Simulation summary

Q: What does HSE06 give for Va(Tl) (q = 0) in TlRbC2O6 [R-3, no. 148] (cell size N_atoms = 40)?
A: The theoretical widest band gap in the vicinity of the Fermi level is 2.538 eV, the theoretical E_gap (HOMO-LUMO) is 0.000 eV, the cell spin magnetic moment is 3 Bohr magnetons and the max. atomic spin moment m_s is 0.194 Bohr magnetons.

Q: What does r2SCAN+D3(BJ) give for Al2Ga3InAs6 [P1, no. 1]?
A: The theoretical widest band gap in the vicinity of the Fermi level is 0.930 eV and the theoretical E_gap (HOMO-LUMO) is 0.930 eV.

Task: estimate the HSE06 result for a neutral As interstitial in Al2AsBi [I-42d] (32-atom cell).
Answer: theoretical widest band gap in the vicinity of the Fermi level 0.484 eV and theoretical E_gap (HOMO-LUMO) 0.000 eV

Task: estimate the rev-vdW-DF2 result for Va(S) (q = 0) (site 3 of 4) in In5CsS8 [C2/m, no. 12] (cell size N_atoms = 42).
Answer: theoretical widest band gap in the vicinity of the Fermi level 0.780 eV and theoretical E_gap (HOMO-LUMO) 0.780 eV

Q: What does HSE06 give for Va(S) (q = 0) (site 4 of 8) in ZnHg4Cd3S8 [Pm, no. 6] (cell size N_atoms = 32)?
A: The theoretical widest band gap in the vicinity of the Fermi level is 1.857 eV and the theoretical E_gap (HOMO-LUMO) is 1.857 eV.

Q: What does HSE06 give for AlGa5InP7 [Imm2, no. 44]?
A: The theoretical widest band gap in the vicinity of the Fermi level is 2.103 eV and the theoretical E_gap (HOMO-LUMO) is 2.103 eV.

Q: What does HSE06 give for Va(Si) (q = 0) (site 1 of 2) in ZnCaSi2N4 [I-4, no. 82] (cell size N_atoms = 40)?
A: The theoretical widest band gap in the vicinity of the Fermi level is 3.199 eV and the theoretical E_gap (HOMO-LUMO) is 3.199 eV.

Q: What does HSE06 give for KPO2H2 [C2/c, no. 15]?
A: The theoretical widest band gap in the vicinity of the Fermi level is 6.668 eV and the theoretical E_gap (HOMO-LUMO) is 6.668 eV.

In experiments on undoped AlAgS2 (chalcopyrite, I-42d), the band gap is 3.13 eV.
Q: What does PBEsol give for Cd(Ag) in chalcopyrite AlAgS2 (1/8 substitution)?
A: The theoretical widest band gap in the vicinity of the Fermi level is 1.629 eV and the theoretical E_gap (HOMO-LUMO) is 0.000 eV.

Task: estimate the HSE06+D3(BJ) result for Ge(Sb) (next to 6 Se) in Sb2Se2Te [R3m, no. 160] (1/14 substitution).
Answer: theoretical widest band gap in the vicinity of the Fermi level 0.673 eV and theoretical E_gap (HOMO-LUMO) 0.000 eV

Task: estimate the HSE06 result for S(N) (site 1 of 3) in ScYN2 [C2, no. 5] (1/24 substitution).
Answer: theoretical widest band gap in the vicinity of the Fermi level 1.012 eV and theoretical E_gap (HOMO-LUMO) 0.000 eV

Q: What does mBJ give for Mg(In) (site 1 of 2) in Al3GaIn2P6 [C2, no. 5] (1/6 substitution)?
A: The theoretical widest band gap in the vicinity of the Fermi level is 2.280 eV and the theoretical E_gap (HOMO-LUMO) is 0.000 eV.

Q: What does r2SCAN+SOC give for CuBC4N4 [P-43m, no. 215]?
A: The theoretical widest band gap in the vicinity of the Fermi level is 3.394 eV and the theoretical E_gap (HOMO-LUMO) is 3.394 eV.

In the lab, undoped GaAgP2Se6 (β, trigonal) shows a band gap of 1.91 eV.
Task: estimate the r2SCAN+D3(BJ) result for Ge(Ga) in GaAgP2Se6 [P-31c, no. 163] (1/4 substitution).
Answer: theoretical widest band gap in the vicinity of the Fermi level 0.495 eV and theoretical E_gap (HOMO-LUMO) 0.000 eV

Q: What does evGW0@r2SCAN give for ordered MoS1.5Te0.5 [P-3m1, no. 164]?
A: The theoretical widest band gap in the vicinity of the Fermi level is 0.585 eV and the theoretical E_gap (HOMO-LUMO) is 0.585 eV.

Q: What does M08-HX give for CuScBaTe3 [Cmcm, no. 63]?
A: The theoretical widest band gap in the vicinity of the Fermi level is 3.045 eV and the theoretical E_gap (HOMO-LUMO) is 3.045 eV.

Q: What does TASK give for Cu(i) (q = 0) in Ga3Cu4ScO8 [P2/m, no. 10] (cell size N_atoms = 32)?
A: The theoretical widest band gap in the vicinity of the Fermi level is 1.294 eV and the theoretical E_gap (HOMO-LUMO) is 0.000 eV.

Q: What does HSE06 give for Al(Zn) (next to 2 Se and 2 Te) in ZnHgSeTe [P1, no. 1] (1/8 substitution)?
A: The theoretical widest band gap in the vicinity of the Fermi level is 0.770 eV and the theoretical E_gap (HOMO-LUMO) is 0.000 eV.

Q: What does SCAN+rVV10 give for a neutral Al-on-In antisite (site 3 of 3) in In5AlP6 [Pmm2] (24-atom cell)?
A: The theoretical widest band gap in the vicinity of the Fermi level is 1.292 eV and the theoretical E_gap (HOMO-LUMO) is 1.292 eV.

Q: What does r²SCAN give for Si(C) in eitelite MgNa2C2O6 (1/8 substitution)?
A: The theoretical widest band gap in the vicinity of the Fermi level is 5.171 eV and the theoretical E_gap (HOMO-LUMO) is 5.171 eV.

Q: What does PBE0-1/3 give for Pd(Ca) in davemaoite (CaSiO3) [Pm-3m, no. 221] (12.5% Pd doping) (remark: doubtful: the cells may differ in a second way, such as a distortion that only some of them made, so their differences needn't come from the stated change)?
A: The theoretical widest band gap in the vicinity of the Fermi level is 3.898 eV and the theoretical E_gap (HOMO-LUMO) is 3.216 eV.

Task: estimate the PBEsol result for Va(O) (q = 0) (site 2 of 2) in MnMgSe2O8 [I-4m2, no. 119] (cell size N_atoms = 36).
Answer: theoretical widest band gap in the vicinity of the Fermi level 0.763 eV and theoretical E_gap (HOMO-LUMO) 0.763 eV

Q: What does HSE06 give for Va(Se) (q = 0) (next to 2 Cd and 2 Zn) in Zn2CdMg2Se5 [I-4m2, no. 119] (cell size N_atoms = 30)?
A: The theoretical widest band gap in the vicinity of the Fermi level is 2.414 eV and the theoretical E_gap (HOMO-LUMO) is 2.414 eV.

Task: estimate the DD-r2SCANH result for Cd(Zn) (q = 0) in In4ZnCdO8 [R3m, no. 160] (cell size N_atoms = 56).
Answer: theoretical widest band gap in the vicinity of the Fermi level 2.780 eV and theoretical E_gap (HOMO-LUMO) 2.780 eV

Task: estimate the r²SCAN result for Va(Al) (q = 0) in Al3CrZn2O8 [R-3m, no. 166] (cell size N_atoms = 28).
Answer: theoretical widest band gap in the vicinity of the Fermi level 0.971 eV and theoretical E_gap (HOMO-LUMO) 0.000 eV

Task: estimate the r²SCAN result for In(Zn) in ZnMnCs2F6 [Fm-3m, no. 225] (1/4 substitution) (remark: doubtful).
Answer: theoretical widest band gap in the vicinity of the Fermi level 1.553 eV and theoretical E_gap (HOMO-LUMO) 0.551 eV

Task: estimate the PBEsol result for Sr(K) in K3B6O10Br [R3m, no. 160] (1/6 substitution).
Answer: theoretical widest band gap in the vicinity of the Fermi level 4.109 eV and theoretical E_gap (HOMO-LUMO) 0.732 eV

Task: estimate the PBEsol result for In(Zn) (site 1 of 4) in Zn4Cd2S3Se3 [Pm, no. 6] (1/8 substitution).
Answer: theoretical widest band gap in the vicinity of the Fermi level 0.735 eV and theoretical E_gap (HOMO-LUMO) 0.000 eV

In the lab, SnCs2Cl2I2 (I4/mmm) shows an optical gap of 2.62 eV.
Task: estimate the r²SCAN result for SnCs2Cl2I2 [I4/mmm, no. 139].
Answer: theoretical widest band gap in the vicinity of the Fermi level 1.768 eV and theoretical E_gap (HOMO-LUMO) 1.768 eV

Experiment gives undoped NbLiO3 (trigonal, R3c) a band gap of 4.2 eV (single crystal).
Q: What does r²SCAN give for Ru(Li) in ferroelectric NbLiO3 [R3c, no. 161] (12.5% Ru doping)?
A: The theoretical widest band gap in the vicinity of the Fermi level is 1.789 eV and the theoretical E_gap (HOMO-LUMO) is 0.000 eV.

Q: What does HSE06 give for Sb(Co) in double perovskite CoSr2TeO6 (1/4 substitution)?
A: The theoretical widest band gap in the vicinity of the Fermi level is 1.780 eV, the theoretical E_gap (HOMO-LUMO) is 0.000 eV, the cell spin magnetic moment is 8 Bohr magnetons and the max. atomic spin moment m_s is 2.673 Bohr magnetons.

Q: What does HSE06 give for Mg(Na) in AgNaF4 [Fmmm, no. 69] (1/4 substitution)?
A: The theoretical widest band gap in the vicinity of the Fermi level is 3.244 eV, the theoretical E_gap (HOMO-LUMO) is 0.000 eV, the cell spin magnetic moment is 1 Bohr magnetons and the max. atomic spin moment m_s is 0.325 Bohr magnetons.